DFT results

compound  space group  system  functional  remark  result  lab value
monoclinic In3PAsSb  Cm, monoclinic  -  GW (G0W0 from HSE06)  -  computed minimum direct band gap 0.488 eV  -
rhombohedral InAlPSb  R3m, rhombohedral  -  DFT (PBEsol)  -  average DOS within approximately ±0.2 eV of the Fermi level 0.080 states/eV per atom  -
Cs2O8IBr  I-4m2  -  DFT (LDA)  -  enthalpy of formation -0.87 eV atom⁻¹  -
trigonal HfSnS4  P3m1, trigonal  -  HSE06+D3  -  computed minimum direct band gap 2.690 eV  -
orthorhombic In3PSb2  Pmm2, orthorhombic  -  DFT (PBEsol)  -  Debye temperature (elastic) 217.0 K  -
chalcostibite CuSbS2  -  -  DD-r²SCANH  -  computed band gap 1.45 eV  optical gap = 1.4 eV (taken as an indirect edge, at an unstated temperature, by diffuse reflectance, on a powder)
monoclinic Zr4V3CrGe4  C2/m, monoclinic  at 5 GPa  hybrid DFT (HSE06)  -  computed band gap 0.00 eV  -
cubic CaMg3Se4  Pm-3m, cubic  -  DFT (PBEsol)  -  relative permittivity εr (electronic contribution, averaged over directions) 6.664; lattice thermal conductivity (κxx + κyy + κzz)/3 at 300 K 6.935 W/m-K; average κL at 300 K (isotopically pure) 7.030 W/m-K; zero-frequency electronic refractive index (directional average) 2.581; ne − no 0.000  -
trigonal CsLiSnBr6  P312, trigonal  -  DFT (PBEsol)  doubtful  mh* (harmonic average over directions) 4.387 m_e  -
orthorhombic Ti3MoIr2  Cmmm, orthorhombic  -  N12  -  average DOS within approximately ±0.2 eV of the Fermi level 0.450 states/eV per atom  -
tetragonal YRh2Sn  I4/mmm, tetragonal  -  DFT (PBEsol)  -  Debye temperature (elastic) 306.6 K  -
ZnIn2SeS3  Cm  -  r²SCAN+D3(BJ)-ATM  -  CBM effective mass 0.19 m_e  -
cubic InNbCu4  F-43m, cubic  -  DFT (r2SCAN)  -  spin polarization near the Fermi level 74.95 %  -
cubic NbVMo2  Fm-3m, cubic  -  DFT (r2SCAN)  -  average DOS within approximately ±0.2 eV of the Fermi level 0.651 states/eV per atom; avg. Fermi velocity vF 6.839 10⁵ m/s; directionally averaged bare plasma frequency 7.754 eV; orientation-averaged ρλ product 6.567 10⁻¹⁶ Ω m²  -
rock-salt TaC  Fm-3m  -0.5% biaxial strain in the (110) plane  DFT (r2SCAN)  -  average DOS within approximately ±0.2 eV of the Fermi level 0.297 states/eV per atom; avg. Fermi velocity vF 10.01 10⁵ m/s; strain energy per atom 1.124 meV per atom; mean in-plane stress σ∥ (positive = tensile) -3.362 GPa  -
Hf2Ti2Al3  P6/mmm  -  DFT (LDA)  -  cell volume per atom 16.8 Å^3/atom  -